NiSi2 (Fm-3m); RPBE on rescaled r2SCAN geometries; E_form: -0.31 eV/atom [experimental value: formation enthalpy = -86.5 kJ/mol (298 K)]
NbB2 (P6/mmm); r2SCAN+rVV10 on rescaled r2SCAN geometries; E_form: -0.77 eV/atom [experimental value: formation enthalpy = -247 kJ/mol (298 K, oxygen bomb calorimetry)]
Pd2Si (P-62m); PBEsol on r2SCAN geometries; E_form: -0.76 eV/atom [experimental value: formation enthalpy = -240 kJ/mol (298 K)]